Within hybrid DFT (HSE06), Tl2PtCl6 (space group Fm-3m) is found to have a calculated band gap of 2.6 eV.
Within hybrid DFT (HSE06), SrF2 (space group P-62m) is found to have a calculated band gap of 9.0 eV.
Within r²SCAN+D4, TiGe2TeF6 (space group Amm2) (no spin) is found to have a calculated band gap of 0.8 eV.
Within r²SCAN+U, Y2NiCoO6 (space group R-3) is found to have a calculated band gap of 0.9 eV.
Within r²SCAN+U, NiMnI4 (space group Imma) is found to have a calculated band gap of 1.6 eV.
Within hybrid DFT (HSE06), RbPd2Se3 (space group P-3m1) is found to have a calculated band gap of 1.3 eV.
Within DD-r²SCANH, gamma-LiBO2 is found to have a calculated band gap of 11.4 eV. In the lab, LiBO2 (P21/c) shows an optical gap of 7.56 eV (vacuum-UV transmission cutoff).
chalcopyrite ZnGeAs2 was studied in hybrid DFT (HSE06), where its calculated band gap equals 1.1 eV. In the lab, it shows a band gap of 1.15 eV.